Computed values

crystal & space group & case & method & remark & highest-frequency Γ mode without LO–TO splitting [1/cm] & measured \\
\hline
MgYCu$_{2}$ & P4/mmm & - & PBEsol & without LO-TO splitting & 253 & - \\
InGa3As2Sb2 & R3m & - & r2SCAN & without LO-TO splitting & 254 & - \\
LaSc$_{2}$H$_{3}$At$_{6}$ & Cm & - & PET-MAD-S 1.6+D3(BJ) (machine-learned potential) & without LO-TO splitting & 976 & - \\
CaS$_{3}$ & Aea2 & -2.25% biaxial strain parallel to (001) & r2SCAN & without LO-TO splitting & 494 & - \\
AuYTe$_{2}$ & R3m & - & vdW-DF2 & without LO-TO splitting & 198 & - \\
B$_{4}$P$_{3}$Sb & P3m1 & uniaxial strain ∥ [1$\bar{1}$00]: +0.5% & BEEF-vdW & without LO-TO splitting & 786 & - \\
Pb$_{3}$Zn$_{2}$SeTe$_{4}$ & R3m & - & PBEsol & without LO-TO splitting & 193 & - \\
BaSeSO$_{6}$ & R3 & - & r²SCAN+D3(BJ) & without LO-TO splitting & 1253 & - \\
Ba$_{2}$CuAgCd$_{2}$S$_{5}$ & Cm & - & r2SCAN & without LO-TO splitting & 304 & - \\
MgAg$_{2}$Cu & I4/mmm & -1.2% biaxial strain parallel to (110) & EAM (force field) & without LO-TO splitting & 326 & - \\
CaCu$_{2}$S$_{2}$ & P$\bar{3}$m1 & - & r2SCAN & without LO-TO splitting & 308 & - \\
LaRhPdAu & Pmmm & - & PBEsol & without LO-TO splitting & 165 & - \\
RbNaSc$_{2}$S$_{4}$ & P$\bar{6}$m2 & - & PET-OMAD-S (machine-learned potential) & without LO-TO splitting & 369 & - \\
BaAu$_{2}$ & P6/mmm & - & PET-OMat-S (machine-learned potential) & without LO-TO splitting & 103 & - \\
Sr$_{4}$As$_{2}$ClBr & P2/m & +1% biaxial strain parallel to (100) & PBEsol & without LO-TO splitting & 172 & - \\
rock-salt GaN & Fm-3m & - & r2SCAN & without LO-TO splitting & 252 & GaN (F-43m): highest zone-centre phonon = 552 cm⁻¹ \\
Zr$_{8}$Si$_{3}$Ge & P422 & - & PET-OMat-S (machine-learned potential) & without LO-TO splitting & 330 & - \\
YLu$_{3}$Zr$_{2}$P$_{6}$ & Amm2 & - & PBEsol & without LO-TO splitting & 351 & - \\
KBiIn$_{2}$I$_{5}$Cl & P1 & - & PBEsol & without LO-TO splitting & 185 & - \\
MoAg$_{8}$ & I4/mmm & - & SevenNet-l3i5 (machine-learned potential) & without LO-TO splitting & 140 & - \\
TaMo$_{4}$ & R$\bar{3}$m & - & r2SCAN & without LO-TO splitting & 247 & - \\
Mg$_{2}$Cd$_{3}$SeTe$_{4}$ & R3m & - & HSE06 & without LO-TO splitting & 300 & - \\
Pb$_{3}$Zn$_{2}$S$_{3}$Te$_{2}$ & R3m & - & MACE-MPA-0 (machine-learned potential) & without LO-TO splitting & 232 & - \\
VSe & P-6m2 & - & BEEF-vdW & without LO-TO splitting & 292 & - \\
Sc$_{4}$NbTe$_{4}$ & C2/m & in the Sc$_{4}$SbTe$_{4}$ lattice & r2SCAN & without LO-TO splitting & 254 & - \\
orthorhombic GeSe & - & uniaxial strain ∥ [010]: -0.5% & r²SCAN+rVV10 & without LO-TO splitting & 237 & unstrained GeSe (gamma, hexagonal layered, P63mc): highest zone-centre phonon = 269 cm⁻¹ (Raman spectroscopy) \\
ZnZrIrNi & F$\bar{4}$3m & - & SevenNet-l3i5 (machine-learned potential) & without LO-TO splitting & 144 & - \\
Sc$_{2}$ZrIn & P4/mmm & +1% biaxial strain parallel to (001) & r2SCAN & without LO-TO splitting & 213 & - \\
KLiGa2S4 & I-4 & - & r2SCAN & without LO-TO splitting & 371 & - \\
Ba$_{2}$LiO$_{3}$ & Immm & - & PBEsol & without LO-TO splitting & 432 & - \\
La2Fe2Al2C & C2/m & +0.8% biaxial strain in the (001) plane & SevenNet-l3i5 (machine-learned potential) & without LO-TO splitting & 830 & - \\
Cd$_{2}$HgZn$_{3}$Se$_{6}$ & P3m1 & - & PET-OMat-S (machine-learned potential) & without LO-TO splitting & 218 & - \\